Simulation summary

Formula & Space group & Theory & Result & measured \\
\hline
orthorhombic GeS & No. 62 & DFT (PBE) & ε$_{inf}$ 11.2 & electronic permittivity 14.8 (along c) \\
γ-CuBr & F-43m & DFT (r2SCAN) & formation enthalpy -0.33 eV atom⁻¹ & formation enthalpy -25 kcal/mol, or -0.542 eV/atom (298 K) \\
ZrSiO$_4$ & No. 141 & SCAN & bulk modulus B 228 GPa & bulk modulus 225 GPa (zircon) \\
spinel Co$_3$O$_4$ & - & rVV10 & theoretical E$_g$ 0.40 eV & - \\